Computed values

Within PET-MAD-S 1.6+D3(BJ) (machine-learned potential), Mg3Cd5Te8 [Amm2] (Amm2 order with 54% unlike pairs) (remark: without LO-TO splitting) is found to have an ω_max(Γ) of 281 cm-1.
A freestanding sheet of Ge2 S1 Se1 (+1% in-plane biaxial strain) was studied in DFT (PBEsol) (remark: without LO-TO splitting), where its ω_max(Γ) equals 315 cm-1.
rock-salt LiCl [Fm-3m] was studied in PBE+D3 (remark: without LO-TO splitting), where its ω_max(Γ) equals 183 cm-1. As measured, LiCl (Fm-3m) has a highest zone-centre phonon of 201 cm⁻¹ (film, far-infrared transmission).
Within MACE-MPA-0 (machine-learned potential), orthorhombic ruthenium diboride (under biaxial strain of +0.8% in the (001) plane) (remark: without LO-TO splitting) is found to have an ω_max(Γ) of 655 cm-1.
NaScTe2 [I4/mcm] was studied in PET-OMat-S+D3(BJ) (machine-learned potential) (remark: without LO-TO splitting), where its ω_max(Γ) equals 255 cm-1.
Within SevenNet-l3i5 (machine-learned potential), ScAlO3 [R32] (remark: without LO-TO splitting) is found to have an ω_max(Γ) of 670 cm-1.
Within DFT (PBE), Al3 Ga1 N4 [P-43m, no. 215] (remark: without LO-TO splitting) is found to have an ω_max(Γ) of 692 cm-1.
Ga5AlN6 [R3] was studied in GFN1-xTB (tight binding) (remark: without LO-TO splitting), where its ω_max(Γ) equals 500 cm-1.
Pb4 Sn1 Te5 [I4/mmm, no. 139] was studied in DFT (PBEsol) (remark: without LO-TO splitting), where its ω_max(Γ) equals 109 cm-1.
Within PET-MAD-S 1.6 (machine-learned potential), Al3 S4 [Fd-3m, no. 227] (remark: without LO-TO splitting) is found to have an ω_max(Γ) of 406 cm-1.
Within DFT (PBE), Li2 Pb1 Sn1 [P4/mmm, no. 123] (-1.5% strain applied along the [110] axis) (remark: without LO-TO splitting) is found to have an ω_max(Γ) of 281 cm-1.
Within MEAM (force field), 2H-SiC [P63mc] (+2% biaxial strain in the (11-20) plane) (remark: without LO-TO splitting) is found to have an ω_max(Γ) of 1186 cm-1. Experiment gives unstrained SiC (3C (zinc blende), F-43m) a highest zone-centre phonon of 797.5 cm⁻¹ (292 K, FTIR reflectance).